Calculated properties

MgZrRh in P4/nmm was studied in r²SCAN+SOC, where its E_f equals -0.56 eV atom⁻¹.
Within SevenNet-l3i5 (machine-learned potential), Ba2AlTaO6 in Fm-3m is found to have a bulk modulus of 164 GPa.
Within rVV10, trigonal ordered Hf0.2Zr0.8Se2 in P-3m1, no. 164 is found to have a minimum optical phonon frequency ω_min at the Γ point (imaginary modes negative) of 13.78 cm⁻¹.
orthorhombic As1 Te1 Zn1 in Pmn21, no. 31 was studied in HSE, where its mean density of states in a window of roughly ±0.2 eV centred on E_F equals 0.355 states/eV per atom.
Within r²SCAN, Fe2BiSbO8 in Immm (remark: not the ground state) is found to have a calculated density of 6.811 g/cm³, an average distance from each atom to its closest neighbor of 2.005 angstrom, an a of 6.316 angstrom, a b-axis lattice constant of 6.543 angstrom, a c of 6.731 angstrom and a mean interatomic distance between bismuth and its 6 nearest neighbouring atoms of 2.099 angstrom.
Within optB88-vdW, cubic Ag1 Au2 Zn1 in Fm-3m, no. 225 (at 16 GPa) is found to have a minimum optical phonon frequency ω_min at the Γ point (imaginary modes negative) of 110.1 cm⁻¹.
chalcopyrite CuGaS2 in I-42d, no. 122 was studied in GGA-PBEsol, where its Voigt–Reuss–Hill shear modulus equals 37.99 GPa, its Young's modulus (Voigt–Reuss–Hill average) equals 99.54 GPa, its second-order elastic constant C11 equals 118.4 GPa, its second-order elastic constant C12 equals 71.46 GPa, its second-order elastic constant C13 equals 71.93 GPa and its second-order elastic constant C33 equals 119.0 GPa.
Within GGA-PBEsol, hexagonal Ca1 Mo1 N2 in P63/mmc, no. 194 is found to have a cell volume per atom of 11.0 Å³ per atom.
trigonal Ge1 Mo1 S6 Zr1 in P3m1, no. 156 was studied in r²SCAN+rVV10, where its cell volume per atom equals 19.9 Å³ per atom.
Within GGA-PBEsol, orthorhombic Ag2 As1 O8 P1 Sr2 in Amm2, no. 38 (uniaxially strained by -2% along [010]) is found to have a cell volume per atom of 14.3 Å³ per atom.
trigonal Cd1 O3 Zn2 in P31m, no. 157 (lattice parameters set to MgZn2O3 values) was studied in r²SCAN, where its average distance from each atom to its closest neighbor equals 1.930 angstrom and its mean distance between the cadmium site and the 4 closest atoms equals 2.104 angstrom.
In the lab, La3InO (Pm-3m) shows a band gap of 0 eV (perovskite, a metal, no gap). antiperovskite La3InO in Pm-3m was studied in MS-PBEl, where its calculated bandgap energy equals 0.00 eV.
rhombohedral ordered BaTe0.25Se0.75 in R-3m, no. 166 was studied in r²SCAN, where its calculated density equals 4.935 g/cm³, its average distance from each atom to its closest neighbor equals 3.358 angstrom, its a equals 4.769 angstrom, its c equals 46.83 angstrom and its mean distance between the tellurium site and the 6 closest atoms equals 3.479 angstrom.
Within GGA-PBEsol, monoclinic As1 Mg1 N4 P1 in Cc, no. 9 is found to have a minimum optical phonon frequency ω_min at the Γ point (imaginary modes negative) of 147.1 cm⁻¹, a mean clamped-ion dielectric constant of 4.604 and an orientationally averaged refractive index in the long-wavelength limit of 2.146.
Mg3SSe2 in Immm (at 5 GPa) was studied in PET-MAD-S 1.6 (machine-learned potential), where its cell volume per atom equals 18.3 Å³ per atom.
hexagonal Ge1 La2 Ni3 in P-6m2, no. 187 (+0.5% (0001) biaxial strain) was studied in MACE-MPA-0 (machine-learned potential), where its minimum optical phonon frequency ω_min at the Γ point (imaginary modes negative) equals 71.12 cm⁻¹.
Within r²SCAN+rVV10, Pt3SSe2Te3 in P3m1 (remark: doubtful) is found to have a mean density of states in a window of roughly ±0.2 eV centred on E_F of 0.265 states/eV per atom.
Within PBE0+SOC, monoclinic Mg2 Pb1 Se3 in C2/m, no. 12 is found to have a calculated bandgap energy of 1.81 eV.
Within PET-OMAD-S (machine-learned potential), In4PSb3 in R3m (-4.5% biaxial strain in the (0001) plane) (remark: without LO-TO splitting) is found to have a maximum zone-center phonon frequency (no LO-TO splitting) of 302 cm⁻¹.
hexagonal Al3 Au1 Rh2 Zr3 in P-62m, no. 189 was studied in LDA, where its cell volume per atom equals 17.0 Å³ per atom.
Within r²SCAN, orthorhombic O2 Rb2 Zn1 in Ibam, no. 72 (remark: without LO-TO splitting) is found to have a maximum zone-center phonon frequency (no LO-TO splitting) of 479 cm⁻¹.
Measurements on unstrained ZnSe (F-43m) find a static permittivity of 9.1 (clamped). Within PBEsol+U, 2H-ZnSe (uniaxially strained by +1% along [11-20]) is found to have an ε(0) of 9.8.
In experiments on Hf1 O3 Pb1 (Pbam), the volume is 13.97 Å³/atom (diffraction). Within WC, rhombohedral Hf1 O3 Pb1 in R3m, no. 160 is found to have a cell volume per atom of 14.3 Å³ per atom.
monoclinic ordered In0.5Al0.25Ga0.25As0.5Sb0.5 in Pm, no. 6 (+3% (001) biaxial strain) was studied in optB88-vdW, where its minimum optical phonon frequency ω_min at the Γ point (imaginary modes negative) equals 35.17 cm⁻¹.